{"formula": "monoclinic Cd2Sn2Sb3P", "sg": "C2", "xc": "r2SCAN+rVV10", "G-modulus [GPa]": 22, "Young's modulus (Y) [GPa]": 58}
{"formula": "cubic ZrCu2Zn", "sg": "Fm-3m", "xc": "r²SCAN", "bulk modulus [GPa]": 137}
{"formula": "monoclinic SiSeS", "sg": "P21/c", "case": "substitutional I impurity at the Se site", "xc": "r2SCAN+rVV10, against HSE06's band edges", "donor ionization energy [eV]": 1.48, "acceptor energy level E_A measured from the top of the valence band [eV]": 2.22, "energy separation between the deepest defect level and the nearest band edge [eV]": 1.48}
{"formula": "orthorhombic La2AlTe", "sg": "Cmcm", "xc": "r2SCAN+rVV10", "cell volume per atom [Å^3/atom]": 32}
{"formula": "MgZn3S4", "sg": "P-43m", "case": "In on Mg's site", "xc": "the study of a defect (r2SCAN, against HSE06's band edges, with one trapped carrier's self-interaction removed)", "E_form (mid-gap Fermi level, growth conditions favoring the defect) [eV]": -0.13}
{"formula": "rhombohedral Sc4HfN4", "sg": "R-3m", "xc": "PBEsol", "cell volume per atom [Å^3/atom]": 13}
{"formula": "Pd3Te8", "sg": "R-3", "case": "(11-20) surface", "xc": "r2SCAN+rVV10", "surface energy γ [J/m2]": 0.5}
{"formula": "tetragonal Cr4Ni15Ga", "sg": "P4/mmm", "xc": "r²SCAN", "magnetization M [μB/atom]": 0.4}
{"formula": "tetragonal Ca6AuIn2", "sg": "P42/mnm", "xc": "r²SCAN", "average energy of a set of vacancies [eV]": 0.62}
{"formula": "rock-salt CaSe", "sg": "Fm-3m", "observed": "band gap = 3.85 eV (NaCl type, single crystal, 2 K, indirect, X conduction band to Γ valence band)", "xc": "r²SCAN", "computed E_gap [eV]": 2.5}
{"formula": "orthorhombic SrHf4N6", "sg": "Cmcm", "xc": "r²SCAN", "cell volume per atom [Å^3/atom]": 13}
{"formula": "pyrite-type PtAs2", "observed": "formation enthalpy = -175.7 kJ/mol (powder, 298 K, torsion effusion decomposition pressures)", "xc": "r²SCAN", "E_f [eV atom⁻¹]": -0.6}
{"formula": "O'3-NaNiO2", "sg": "C2/m", "observed": "bulk modulus = 119.6 GPa (monoclinic Jahn-Teller distorted layered, 290 K, high-pressure neutron powder diffraction)", "xc": "PBEsol", "bulk modulus [GPa]": 123}
{"formula": "monoclinic K2Ga4O7", "sg": "C2/c", "xc": "r2SCAN+rVV10", "E_f [eV atom⁻¹]": -2.0}
{"formula": "ZrS3", "sg": "P21/m", "observed": "formation enthalpy = -619.8 kJ/mol (powder, assessed value from Chemical Thermodynamics of Zirconium)", "xc": "r2SCAN+rVV10", "E_f [eV atom⁻¹]": -1.4}
{"formula": "CeB6", "sg": "Pm-3m", "observed": "formation enthalpy = -351.6 kJ/mol (298 K)", "xc": "r²SCAN", "E_f [eV atom⁻¹]": -0.6}
{"formula": "monoclinic LuWO4", "sg": "P2/c", "xc": "r2SCAN+U, under hydrostatic pressure", "bulk modulus under hydrostatic pressure [GPa]": 174}
{"formula": "Ca3NiSn3", "sg": "C2/m", "xc": "r²SCAN", "bulk modulus [GPa]": 51}
{"formula": "monoclinic HfO2", "sg": "P21/c", "case": "Co in an interstitial position", "xc": "the study of a defect (r2SCAN, against HSE06's band edges)", "E_form (mid-gap Fermi level, growth conditions favoring the defect) [eV]": 2.38, "midgap interstitial formation energy E_form relative to the elemental phase [eV]": 2.38}
{"formula": "orthorhombic Hf3B4", "sg": "Immm", "xc": "r2SCAN+rVV10", "elongation of the equilibrium morphology": 1.01, "particle flatness (Wulff model)": 1.28, "percentage area of the main crystallographic form in the equilibrium habit [%]": 43, "mean specific surface energy of the Wulff polyhedron [J/m2]": 2.98, "formation energy ΔE_f for a 5 nm crystallite [eV atom⁻¹]": -0.653, "sphericity (Wulff construction)": 0.92}
{"formula": "rhombohedral CaHfO3", "sg": "R-3", "xc": "DD-r2SCANH with spin-orbit coupling", "computed E_gap [eV]": 7.9}
{"formula": "trigonal Cs3LaV2O8", "sg": "P-3m1", "case": "(0001) surface plane", "xc": "r²SCAN", "remark": "may be polar", "surface energy γ [J/m2]": 0.6}
{"formula": "tetragonal YTi4N5", "sg": "I4/m", "xc": "r²SCAN", "bulk modulus [GPa]": 248}
{"formula": "triclinic Ba24Sr11VO36", "sg": "P1", "xc": "r²SCAN", "G-modulus [GPa]": 40, "Young's modulus (Y) [GPa]": 102}